{"formula": "SnSi4Ge5", "sg": "I-4, tetragonal", "case": "-0.5% uniaxial deformation along [001]", "xc": "optB86b-vdW", "calculated band gap [eV]": 0.51}
{"formula": "LiCu3", "sg": "I4/mmm", "case": "-1.5% biaxial strain in the (110) plane", "xc": "GGA-PBE", "density of states within about 0.2 eV of the Fermi level [states/eV per atom]": 0.303, "mean Fermi velocity [10⁵ m/s]": 8.916, "energy relative to the unstrained cell [meV/atom]": 3.115, "mean in-plane stress, positive in tension [GPa]": -2.568}
{"formula": "SiGe", "sg": "Pmma, orthorhombic", "case": "-2.4% uniaxial deformation along [001]", "xc": "GGA-PBE", "lowest optical phonon at the zone centre (negative if imaginary) [cm⁻¹]": 96.61}
{"formula": "Zn2SnGeO6", "sg": "R3, rhombohedral", "case": "ε_biax = +1.5% in the (0001) plane, all other strains zero", "xc": "r²SCAN", "mean electron mass [electron masses]": 0.20}
{"formula": "Sc4InN5", "sg": "C2/m, monoclinic", "case": "-0.8% uniaxial deformation along [001]", "xc": "GGA-PBEsol", "lattice constant a [Å]": 10.54, "lattice constant b [Å]": 3.202, "lattice constant c [Å]": 7.738, "density [g/cm³]": 5.303, "mean distance to the nearest neighbour [Å]": 2.208, "shortest distance from In to its first shell of neighbours [Å]": 2.307}
{"formula": "wurtzite GaSb", "sg": "P6_3mc, hexagonal", "experiment": "GaSb (P63mc): band gap = 0.84 eV (nanostructure, monochromated valence EELS onset)", "xc": "B3LYP", "calculated smallest direct gap [eV]": 0.948}
{"formula": "BaFe2P2", "sg": "I4/mmm, tetragonal", "case": "ε_biax = -2% in the (100) plane", "xc": "GGA-PBE", "density of states within about 0.2 eV of the Fermi level [states/eV per atom]": 0.492}
{"formula": "YMo2Co10", "sg": "Immm, orthorhombic", "xc": "GGA-PBE", "lattice constant a [Å]": 4.670, "lattice constant b [Å]": 8.416, "lattice constant c [Å]": 8.426}
{"formula": "Ta6PtAl", "sg": "Pm-3, cubic", "xc": "MACE-MPA-0 (machine-learned potential)", "volume [Å³ per atom]": 17.1}
{"formula": "L12 Ag3Au", "sg": "Pm-3m, cubic", "case": "in the unit cell of Ag3In", "xc": "GGA-PBE", "density of states within about 0.2 eV of the Fermi level [states/eV per atom]": 0.274}
{"formula": "Pb2SSe", "sg": "Amm2, orthorhombic", "xc": "rev-vdW-DF2", "mean electron mass [electron masses]": 0.14}
{"formula": "Mo3B", "sg": "Cmcm", "xc": "MACE-MPA-0 (machine-learned potential)", "lowest optical phonon at the zone centre (negative if imaginary) [cm⁻¹]": 91.11}
{"formula": "GaAlN2", "sg": "P3m1, trigonal", "case": "ε_biax = +3.6% in the (0001) plane, all other strains zero", "xc": "GGA-PBE", "mean distance to the nearest neighbour [Å]": 1.956, "shortest distance from Ga to its first shell of neighbours [Å]": 1.989, "longest distance from Ga to its first shell of neighbours [Å]": 2.008}
{"formula": "Ta3Mo3C2N", "sg": "P3, trigonal", "xc": "SevenNet-l3i5 (machine-learned potential)", "volume [Å³ per atom]": 13.2}
{"formula": "TiSiO4", "sg": "C222_1, orthorhombic", "xc": "GGA-PBE", "remark": "doubtful", "mean electron mass [electron masses]": 6.71}
{"formula": "Cd4HgSe2Te3", "sg": "Imm2, orthorhombic", "case": "ε_biax = +0.5% in the (100) plane", "xc": "r²SCAN", "volume [Å³ per atom]": 32.9}
{"formula": "B2 NiGa", "experiment": "a = 2.879 Å (β, CsCl type)", "xc": "r²SCAN", "density [g/cm³]": 8.945, "mean distance to the nearest neighbour [Å]": 2.492, "lattice constant a [Å]": 2.878, "mean distance from the Ga site to its 8 nearest neighbours [Å]": 2.492}
{"formula": "TaW2Mo2", "sg": "Cm", "xc": "MS2", "remark": "doubtful: it includes the strain energy of another functional's geometry", "energy of formation [eV per atom]": -0.09}
{"formula": "Tl2FeNiO4", "sg": "C2/c", "xc": "r²SCAN", "net moment [μB per atom]": 0.00}
{"formula": "Ti2O3", "sg": "R-3c", "case": "on the lattice of In2O3", "xc": "GGA-PBEsol", "mean distance to the nearest neighbour [Å]": 2.039, "mean distance from the Ti site to its 6 nearest neighbours [Å]": 2.159}
{"formula": "Li2TaSbO6", "sg": "R3", "xc": "PET-OMat-S (machine-learned potential)", "lowest optical phonon at the zone centre (negative if imaginary) [cm⁻¹]": 151.1}
{"formula": "Hf2TiSe6", "case": "isolated sheet", "xc": "GGA-PBE", "electron affinity [eV]": 5.17}
{"formula": "SnSiGe8C2", "sg": "Cm", "case": "-0.8% biaxial strain in the (010) plane", "xc": "PET-MAD-S 1.6 (machine-learned potential)", "energy relative to the unstrained cell [meV/atom]": 1.399, "mean in-plane stress, positive in tension [GPa]": -1.476}
{"formula": "zinc-blende CdTe", "case": "ε_biax = +1% in the (111) plane", "experiment": "unstrained CdTe (F-43m): volume = 34.01 Å³/atom (diffraction)", "xc": "bond-order (force field)", "volume [Å³ per atom]": 34.5}
{"formula": "MnFeNi6", "sg": "P4/mmm, tetragonal", "xc": "GGA-PBE", "lattice constant a [Å]": 5.027, "lattice constant c [Å]": 3.561, "density [g/cm³]": 8.542, "mean distance to the nearest neighbour [Å]": 2.499}
{"formula": "HfZrSe4", "case": "isolated sheet, in-plane strain: +2.4%, biaxial", "xc": "GGA-PBE", "energy relative to the unstrained cell [meV/atom]": 10.78, "mean in-plane stress, positive in tension [N/m]": 1.732}
{"formula": "MnCoNi6", "sg": "Pmm2", "case": "+4.5% uniaxial strain along [001], other dimensions held", "xc": "GGA-PBE", "density of states within about 0.2 eV of the Fermi level [states/eV per atom]": 1.177, "spin polarisation near the Fermi level [%]": -65.78, "largest spin moment on one atom [μB]": 3.346, "energy relative to the unstrained cell [meV/atom]": 18.92, "uniaxial stress, positive in tension [GPa]": 11.39}
{"formula": "Hf3GeO8", "sg": "Cmmm, orthorhombic", "case": "pressurized to 9 GPa", "xc": "HSE06@PBE", "calculated band gap [eV]": 2.99}
{"formula": "Al3PAs2", "sg": "P3m1, trigonal", "xc": "PET-OMAD-S (machine-learned potential)", "remark": "without LO-TO splitting", "top optical phonon [cm⁻¹]": 423}
{"formula": "MgSb2TiS6", "sg": "R3, rhombohedral", "xc": "PET-OMat-S (machine-learned potential)", "lowest optical phonon at the zone centre (negative if imaginary) [cm⁻¹]": 60.25}
{"formula": "TiSi", "sg": "Cmmm, orthorhombic", "case": "ε_biax = +1% in the (010) plane, all other strains zero", "xc": "optB86b-vdW", "lowest optical phonon at the zone centre (negative if imaginary) [cm⁻¹]": 126.4}
{"formula": "LiLaZn4Ge4", "sg": "P4mm, tetragonal", "xc": "GGA-PBE", "remark": "doubtful: it includes the strain energy of another functional's geometry", "energy of formation [eV per atom]": -0.25}